Simulation summary

| formula | symmetry | system | method | remark | result | experiment |
|---|---|---|---|---|---|---|
| rhombohedral InGa7P8 | R3m | substitutional N on the P site (N_P) (site 8 of 8), 1 out of 24 | DFT-r2SCAN | - | computed max. energy gap near E_F 0.550 eV; computed energy of the lowest unoccupied state relative to the highest occupied state 0.550 eV | - |
| monoclinic RbSO2H | C2/m | substitutional Ba on the Rb site (Ba_Rb) (5-fold site), 1 out of 8 | DD-PBE0 | - | computed max. energy gap near E_F 3.880 eV; computed energy of the lowest unoccupied state relative to the highest occupied state 3.880 eV; M_tot per cell 1 Bohr magnetons; largest atomic spin magnetic moment 0.385 Bohr magnetons | - |
| orthorhombic LaLuO3 (lanthanum lutetium oxide) | Pnma | substitutional S on the O site (S_O) (4-fold site), 1 out of 24 | HISS | - | computed max. energy gap near E_F 6.395 eV; computed energy of the lowest unoccupied state relative to the highest occupied state 6.395 eV | undoped LaLuO3 (perovskite, Pnma): optical gap 5.6 eV |
| monoclinic Rb4HCl2Br | P2/m | neutral Rb vacancy (V_Rb) (next to 2 Br, 3 Cl and 1 H), supercell of 32 atoms | DFT-PBEsol | - | computed max. energy gap near E_F 3.781 eV; computed energy of the lowest unoccupied state relative to the highest occupied state 0.000 eV | - |
| Mg2CdTe3 | Cc | - | DFT-HSE06 | - | computed max. energy gap near E_F 2.647 eV; computed energy of the lowest unoccupied state relative to the highest occupied state 2.647 eV | - |
| Ga3P2As | C2/m | - | DFT-r2SCAN | - | computed max. energy gap near E_F 0.799 eV; computed energy of the lowest unoccupied state relative to the highest occupied state 0.799 eV | - |
| orthorhombic ScInAl2N4 | Pmm2 | neutral In vacancy (V_In), supercell of 32 atoms | GAM | doubtful: the moment doesn't fit the electron count, so bands are partly filled on this k-mesh | computed max. energy gap near E_F 1.420 eV; computed energy of the lowest unoccupied state relative to the highest occupied state 0.000 eV | - |
| cubic NaBaHgSb | F-43m | neutral Ba vacancy (V_Ba), supercell of 32 atoms | DFT-HSE06 | - | computed max. energy gap near E_F 0.295 eV | - |
| fergusonite yttrium orthotantalate | C2/c | substitutional La on the Y site (La_Y), x_La = 12.5% | DFT-PBEsol | - | computed max. energy gap near E_F 4.033 eV; computed energy of the lowest unoccupied state relative to the highest occupied state 4.033 eV | undoped YTaO4 (C2/c): band gap 5.0 eV (transmittance) |
| orthorhombic Ga4P3As | P2221 | - | HSE12 | - | computed max. energy gap near E_F 2.320 eV; computed energy of the lowest unoccupied state relative to the highest occupied state 2.320 eV | GaP0.75As0.25 (alloy, F-43m): band gap 2.12 eV (300 K, indirect, single-crystal epitaxial film, optical measurement) |
| rhombohedral KCa2O6I | R3 | neutral Ca vacancy (V_Ca) (site 1 of 2), supercell of 40 atoms | DFT-r2SCAN | - | computed max. energy gap near E_F 2.864 eV; computed energy of the lowest unoccupied state relative to the highest occupied state 0.035 eV | - |
| hexagonal MgCdZnO3 | P63mc | neutral Zn-on-Cd antisite (Zn_Cd), supercell of 48 atoms | RS-DDH | - | computed max. energy gap near E_F 2.727 eV; computed energy of the lowest unoccupied state relative to the highest occupied state 2.727 eV | - |
| tetragonal In4GaAs5 | I-4m2 | neutral Ga-on-In antisite (Ga_In) (site 1 of 2), supercell of 30 atoms | DFT-HSE06 | - | computed max. energy gap near E_F 0.395 eV; computed energy of the lowest unoccupied state relative to the highest occupied state 0.395 eV | Ga0.2In0.8As (alloy, F-43m): band gap 0.51 eV (film, 300 K, direct, epitaxial single crystal on (100) GaAs, n = 1e17 to 1e18 cm-3, electroreflectance) |
| trigonal Na3MoCl6 (sodium hexachloromolybdate(III)) | P-31c | neutral Cl vacancy (V_Cl), supercell of 40 atoms | DSH | - | computed max. energy gap near E_F 4.370 eV; computed energy of the lowest unoccupied state relative to the highest occupied state 4.370 eV; M_tot per cell 13 Bohr magnetons; largest atomic spin magnetic moment 2.950 Bohr magnetons | - |
| Mo2STe3 | - | substitutional Bi on the Te site (Bi_Te) (site 2 of 3) in a sheet, 1 out of 18 | DFT-PBEsol | - | computed max. energy gap near E_F 0.893 eV; computed energy of the lowest unoccupied state relative to the highest occupied state 0.000 eV | - |
| antifluorite magnesium methanide | - | substitutional Rh on the Mg site (Rh_Mg), x_Rh = 2.5% | r²SCAN50 | doubtful: the cell's symmetry or starting geometry may have kept it from a lower structure | computed max. energy gap near E_F 3.147 eV; computed energy of the lowest unoccupied state relative to the highest occupied state 3.147 eV; M_tot per cell 3 Bohr magnetons; largest atomic spin magnetic moment 1.804 Bohr magnetons | - |